rock-salt lead selenide, +1.6% uniaxial strain along [110] | PET-MAD-S 1.6 (machine-learned potential) | volume per atom: 30 Å³/atom; vs observed: unstrained PbSe (Fm-3m): volume 28.45 Å³/atom (120 K, diffraction)
Nb$_{2}$Mo$_{2}$S$_{5}$Se$_{3}$, two-dimensional structure, +1% biaxial strain in its plane | revPBE | work function φ: 5.7 eV
ordered Hg$_{0.5}$Zn$_{0.5}$S [P3m1], at 1 GPa | HSE06@PBE | calculated band gap: 1.5 eV
LiGdOS [P4/nmm], +0.5% biaxial strain in the (001) plane | GGA-PBE | strain component in the direction normal to (001): -0.363 %
Sr$_{2}$PdO$_{3}$ [Immm], +1% uniaxial strain along [001] | r²SCAN | volume per atom: 15 Å³/atom; vs observed: unstrained Sr2PdO3 (Immm): volume 15.05 Å³/atom (diffraction)
B$_{2}$Te$_{5}$ [I4/m] | DFT-LDA | E$_{f}$: 0.2 eV/atom
ZrTi$_{3}$NbN$_{5}$ [I4mm], -1.5% biaxial strain in the (001) plane | r²SCAN | average DOS within approximately ±0.2 eV of the Fermi level: 0.346 states/eV per atom | strain energy: 9.609 meV/atom | ⟨σ$_{∥}$⟩ (tension positive): -10.66 GPa
Ru2IrNi2Al5 [P4mm] | MACE-MPA-0 (machine-learned potential) | Voigt–Reuss–Hill shear modulus: 104.7 GPa | Hill Young's modulus E$_{H}$: 266.1 GPa | single-crystal elastic constant C11: 313.5 GPa | single-crystal elastic constant C12: 132.7 GPa | single-crystal elastic constant C13: 130.8 GPa | single-crystal elastic constant C33: 329.6 GPa
Ti$_{2}$HgN$_{2}$ [P4mm], at 5 GPa | GGA-PBEsol | a: 3.847 Å | c lattice constant: 5.130 Å | density: 7.092 g/cm3 | average distance from each atom to its closest neighbor: 2.024 Å | shortest center-to-vertex distance in the Hg coordination polyhedron: 2.221 Å | largest Hg–ligand distance in the first coordination shell: 2.221 Å
PbTi$_{2}$GeO$_{6}$ [P4mm] | GGA-PBEsol | frequency of the lowest Γ-point optical mode (negative values denote imaginary frequencies): 14.14 cm⁻¹ | average ε$_{∞}$: 6.342 | orientationally averaged refractive index in the long-wavelength limit: 2.518 | optical birefringence (extraordinary minus ordinary): -0.061
K$_{2}$Sn$_{2}$AsSb [P3m1], +2% uniaxial strain along [1-100], other dimensions held | GGA-PBE | calculated band gap: 0.2 eV
rock-salt strontium selenide | GGA-PBE | volume per atom: 31 Å³/atom; vs observed: volume 30.23 Å³/atom (diffraction)
CdHgZnTe$_{3}$ [Imm2], +3% biaxial strain in the (001) plane | r²SCAN | conduction-band effective mass: 0.05 m_e
CeNi$_{4}$Pb [Cmmm] | GGA-PBE (remark: doubtful) | average DOS within approximately ±0.2 eV of the Fermi level: 1.570 states/eV per atom
AlN [Fm-3m], at 6 GPa | PW91 | calculated band gap: 4.6 eV; vs observed: AlN (2H, P63mc) at ambient pressure: band gap 6.2 eV (direct)
AlBN2 [Cm], +3% uniaxial strain along [010] | CHGNet 0.3.0 (machine-learned potential) | strain energy: 9.461 meV/atom | uniaxial stress (tension positive): 11.61 GPa
WMoSe$_{3}$Te [P3m1] | PBE0 | calculated direct band gap: 1.852 eV
Pd3P2S8 [P-3m1], +1.5% uniaxial strain along [1-100] | PBE+D3(BJ) | calculated direct band gap: 1.571 eV
wurtzite indium phosphide | DFT-LDA | energy difference ΔE with respect to the R$\bar{3}$m phase: -88.94 meV/atom
strontium digallide [P6/mmm], -4.5% uniaxial strain along [1-100] | optB88-vdW (remark: doubtful) | strain energy: 19.22 meV/atom
4H-silicon carbide, at 2 GPa | GGA-PBEsol | volumetric change: -0.881 %
copper(I) sulfide [Pn$\bar{3}$m] | r²SCAN | Voigt–Reuss–Hill shear modulus: 1.69 GPa | Hill Young's modulus E$_{H}$: 5.03 GPa | single-crystal elastic constant C11: 74.41 GPa | single-crystal elastic constant C12: 71.24 GPa | single-crystal elastic constant C44: 1.76 GPa
vacancy-ordered double perovskite Cs2SnBr6 [Fm-3m] | PET-OMat-S+D3(BJ) (machine-learned potential) | volume per atom: 36 Å³/atom
AgTaS$_{3}$ [R3c] | GGA-PBEsol | elastic-constant Debye temperature T$_{D}$: 201.8 K